LDA run on BiSbSeTe₂, Mg-for-Bi substitution in a sheet, on 1 of 4 sublattice sites (remark: doubtful) finished: work function = 5.3 eV
revPBE+D3(BJ) run on Cd2ZnTe3 (I-4m2), (100) surface, 6.7 Å film finished: calculated smallest direct gap = 1.860 eV
GGA-PBEsol run on BeFeNiSi(110) surface (No. 216), 5.7 Å thin film (remark: doubtful) finished: surface energy = 2.5 J/m2
LDA run on zinc-blende cadmium(II) telluride(110) surface (No. 216), 4.7 Å thin film (remark: doubtful: it includes the strain energy of another functional's geometry) finished: surface energy = 0.3 J/m2
PBE+D3(BJ) run on WMoSTe3 (Cm), sheet, 3 layers (remark: doubtful) finished: electron affinity = 4.6 eV
r²SCAN run on ordered Hf₀.₂₅Ti₀.₇₅Si (No. 6) finished: lattice constant a = 5.059 Å, lattice constant b = 3.666 Å, lattice constant c = 6.614 Å, β of the conventional cell = 90.50 °
GGA-PBEsol run on MnCoFe₄O₈ (No. 216) (remark: doubtful: it includes the strain energy of another functional's geometry) finished: energy of mixing from CoFe2O4 and MnFe2O4 in the Fd-3m structure = -36.06 meV/atom
HSE06@PBE run on LaYS3 (P3m1), (11-20) surface, 9.0 Å film finished: calculated band gap = 3.4 eV [measured: bulk LaYS3 (P21/m): band gap 2.0 eV (at an unstated temperature)]
PET-OMat-S (machine-learned potential) run on hexagonal gallium monotelluride (No. 194) (remark: doubtful: it includes the strain energy of another functional's geometry) finished: formation energy = -0.4 eV/atom [measured: GaTe (C2/m): formation enthalpy -78 kJ/mol (298 K, calorimetry)]
GGA-PBE run on Si₂CGe (No. 115), neutral Li interstitial, relative to the pure elements, supercell of 32 atoms (remark: doubtful: it includes the strain energy of another functional's geometry) finished: formation energy = 0.6 eV
r²SCAN run on stishovite (silicon(IV) oxide) (No. 136), (110) surface, 6.0 Å thin film finished: surface energy = 1.1 J/m2 [measured: SiO2 (phase not stated): mean surface energy 0.3 J/m²]
GGA-PBE run on TiNbO₄, (100) thin film, t_film ≈ 10 Å, surface ∥ parent {110}_tet finished: work function = 4.7 eV